Computed values

Ca3Pd2Ga2 (Pbcm), (110) surface
functional: DFT-r2SCAN
E_surf: 0.92 J/m2

tetragonal AgGa2AsSe2 (I-4m2), temperature: 300
functional: DFT-HSE06
lattice contribution to the thermal conductivity at 300 K, maximum over all directions (Boltzmann transport, HSE06): 3.11 W/m-K
direction-averaged LTC in the isotopically pure limit at 300 K (phonon BTE at the HSE06 level): 2.58 W/m-K
4ph share of the total scattering rate of heat-carrying phonons at 300 K (HSE06 phonon BTE): 21.8 %
phonon MFP at 50% of cumulative κ_L at 300 K from the HSE06 Boltzmann transport equation: 21.0 nm
a-axis lattice thermal conductivity at 300 K (BTE, HSE06): 3.11 W/m-K
κ_lat along the b axis at 300 K from the phonon Boltzmann equation in HSE06: 3.11 W/m-K

monoclinic Ca2V3O8 (C2/m)
functional: HSE06 with independent particles, at long wavelengths
static birefringence Δn (HSE06, IPA): 0.290
zero-frequency refractive index n(0) from HSE06 bands in the IPA: 2.08

CsCl-type RuSi(210) slab
functional: DFT-r2SCAN
E_surf: 2.00 J/m2

trigonal RbMnIO6 (P312)
functional: r2SCAN+U
MFP above which phonons contribute half of κ_L at 300 K from the Boltzmann transport equation with r²SCAN+U: 16.2 nm
r2SCAN+U BTE 4ph share of heat-carrying phonon scattering at T = 300 K: 11.0 %

hexagonal YZrB4 (P6/mmm)
functional: DFT-r2SCAN
volume per atom: 11.1 Å³/atom

tetragonal AgZn2InTe4 (I-42m)
functional: TASK
calculated energy gap: 1.69 eV

rhombohedral Sc5SiTe4 (R-3m), element: Te
functional: r2SCAN+rVV10, harmonic
lowest optical phonon frequency ω_opt(Γ) in r2SCAN (< 0 if imaginary): 63 1/cm
highest Γ-point phonon frequency without LO-TO splitting (r2SCAN): 316 1/cm
lowest cell-doubling phonon frequency (r2SCAN, negative if imaginary): 31 1/cm
largest imaginary phonon frequency (r2SCAN, given as negative, 0 if none): 0 1/cm
max. phonon freq. (r2SCAN): 333 1/cm
r²SCAN mean phonon frequency: 165 1/cm

3R-CaGe2
functional: DFT-r2SCAN
transport spin polarization (negative if minority spins dominate): 0.00 %
smallest principal value of the plasma frequency tensor: 1.62 eV
maximum plasma frequency over all directions: 2.30 eV
ρλ: 74.3 10⁻¹⁶ Ω m²
resistivity × electron MFP, best axis: 58.6 10⁻¹⁶ Ω m²
ρ_0λ along the worst transport axis: 85.9 10⁻¹⁶ Ω m²

Sc2PdAl (P4/mmm), (102) surface
functional: DFT-r2SCAN
work function Φ: 3.77 eV

IrIn5 (I4/mcm)
functional: DFT-r2SCAN
E_f: -0.18 eV per atom

rhombohedral Ho3Tl4 (R-3)
functional: DFT-r2SCAN
volume per atom: 26.3 Å³/atom

rhombohedral Sr2AsBr (R-3m)
functional: Boltzmann equation in r2SCAN+rVV10
off-diagonal fraction κ_OD/κ_L at 300 K (BTE, r2SCAN): 3.36 %
r2SCAN+rVV10 anisotropy ratio (max/min) of the lattice thermal conductivity at 300 K: 1.69
minimum over directions of the lattice thermal conductivity (LTC) at 300 K using r²SCAN with a dispersion correction: 1.46 W/m-K
mean relative phonon linewidth at 300 K (dispersion-corrected r2SCAN): 2.0 %
direction-averaged lattice contribution to the thermal conductivity at 300 K from Boltzmann transport theory at the r2SCAN level: 2.13 W/m-K

hexagonal AlSe (P6_3/mmc)
functional: DFT-r2SCAN
volume per atom: 26.0 Å³/atom

trigonal Ba2AlV2F11 (P3_2)
functional: r2SCAN+U, from the elastic constants
longitudinal sound velocity v_l (polycrystalline average): 4.41 km s⁻¹
polycrystalline shear wave velocity v_s: 2.25 km s⁻¹
elastic Debye temperature: 308 K

hexagonal ZnS
functional: r2SCAN+rVV10
rigidity modulus: 35 GPa
E-modulus: 91 GPa
observed: shear modulus = 33.3 GPa (single crystal), Young's modulus = 87.3 GPa (single crystal)

Ag2CdSiSeS3 (Cm)
functional: HSE06+D3
calculated smallest direct band-gap energy E_g,dir: 2.12 eV
mass per unit volume: 4.97 g/cc
decomposition energy (negative if stable): 25 meV per atom

cubic Tl4MgCl6 (Im-3m)
functional: r2SCAN+rVV10
bulk modulus K: 17 GPa

monoclinic InB3O6 (C2)
functional: DFT-r2SCAN
bulk modulus K: 93 GPa

Ca4TeSe3 (R3m)
functional: Boltzmann equation in r2SCAN+rVV10
off-diagonal fraction κ_OD/κ_L at 300 K (BTE, r2SCAN): 4.00 %
highest-to-lowest directional ratio of lattice thermal conductivity κ_l at 300 K obtained by solving the BTE with r2SCAN force constants: 2.33
minimum over directions of the lattice thermal conductivity κ_l at 300 K from r2SCAN Boltzmann transport: 1.26 W/m-K
mean phonon Γ/ω at 300 K (r2SCAN BTE): 2.02 %
direction-averaged lattice thermal conductivity κ_L at 300 K from dispersion-corrected r2SCAN: 2.39 W/m-K

hexagonal Ni6ZnSb(21-30) slab (P-6m2)
functional: DFT-r2SCAN
E_surf: 1.68 J/m2

monoclinic AgZnInTe3 (Cc), temperature: 300
functional: Boltzmann equation in r2SCAN+rVV10
direction-averaged lattice contribution to the thermal conductivity at 300 K from Boltzmann transport theory at the r2SCAN level: 2.15 W/m-K
minimum over directions of the lattice thermal conductivity κ_l at 300 K from r2SCAN Boltzmann transport: 2.04 W/m-K
highest-to-lowest directional ratio of lattice thermal conductivity κ_l at 300 K obtained by solving the BTE with r2SCAN force constants: 1.15
mean relative phonon linewidth at 300 K (dispersion-corrected r2SCAN): 2.7 %
coherence fraction κ_C/(κ_P + κ_C) at 300 K in vdW-corrected r2SCAN: 4.58 %

rhombohedral CdZnSeS (R3m)
functional: DFT-HSE06
calculated energy gap: 2.19 eV
observed: Cd0.5Zn0.5S0.5Se0.5 (wurtzite, P63mc): band gap = 2.45 eV (film, 300 K, optical transmission)

tetragonal SrCrF4 (I4/mcm)
functional: r2SCAN+U
volume per atom: 14.7 Å³/atom
observed: volume = 14.64 Å³/atom (diffraction)

orthorhombic DyRuB2(201) slab (Pnma)
functional: DFT-r2SCAN
E_surf: 2.19 J/m2

monoclinic ZrSi2O6 (C2/c)
functional: DFT-r2SCAN
BTE-calculated LTC along the a axis at 300 K using r2SCAN: 8.07 W/m-K
κ_ph(300 K) parallel to b from the Peierls–Boltzmann equation at the r²SCAN level: 8.11 W/m-K
c-axis phonon thermal conductivity κ_ph at T = 300 K (Boltzmann transport equation, r²SCAN meta-GGA): 12.19 W/m-K
phonon mean free path at 50% cumulative lattice thermal conductivity at 300 K (BTE, r2SCAN): 41.1 nm
isotropic average of the lattice thermal conductivity tensor at 300 K without isotopic disorder (phonon Boltzmann equation, r2SCAN meta-GGA): 9.31 W/m-K
four-phonon (4ph) share of scattering among the phonons responsible for heat transport at 300 K from the Peierls–Boltzmann equation in r2SCAN: 14.0 %

melilite-type Ba2ZnGe2O7
functional: strained cells' levels (r2SCAN, without spin-orbit coupling)
conduction-band deformation potential: 3.0 eV

cubic ordered MgTe0.25Se0.75 (P-43m)
functional: DFT-r2SCAN
E_f: -1.35 eV per atom

cubic Sr3B2N4 (Pm-3m)
functional: AMSET without the carriers' screening of phonons (r2SCAN's bands fitted to HSE06's, with spin-orbit coupling)
p-type carrier mobility at 600 K computed with AMSET: 3 cm²/(V s)
p-type PF_max (AMSET, 600 K): 3.1 μW/(cm K²)
AMSET-predicted Seebeck coefficient α at n_h = 10¹⁹ cm⁻³ and T = 600 K: 442 μV K⁻¹
peak p-type ZT at 600 K with an assumed lattice thermal conductivity: 0.17
hole drift mobility along the second-best axis at T = 600 K from AMSET: 3 cm²/(V s)
intrinsic hole–polar-phonon scattering rate at 600 K: 644.2 per ps

orthorhombic Dy2Ni2Cd3(010) slab (Cmmm), treated as non-magnetic
functional: DFT-r2SCAN
work function Φ: 3.58 eV

orthorhombic BaNb2O6 (Pmma)
functional: r2SCANh
volume per atom: 14.0 Å³/atom
observed: BaNb2O6 (P21/c): volume = 13.86 Å³/atom (diffraction)

RuB2 (Pmmn), (110) surface
functional: DFT-r2SCAN
work function Φ: 5.31 eV